Simulation summary

PBEsol gives Ga2ScV (Pmmm) a heat of formation of -0.37 eV/atom.

RPBE+D3 gives Lu (P63/mmc) a volume per atom of 29.1 Å³ per atom. In the lab, it shows a volume of 29.69 Å³/atom (diffraction).

r2SCAN gives O8SiZr3 (P2/m) a volume per atom of 11.6 Å³ per atom.

LDA predicts that Hf2S2SeTe (P3m1) (on the lattice of Mo2S2SeTe) has a N(E) within ~0.2 eV of EF of 0.682 states/eV per atom.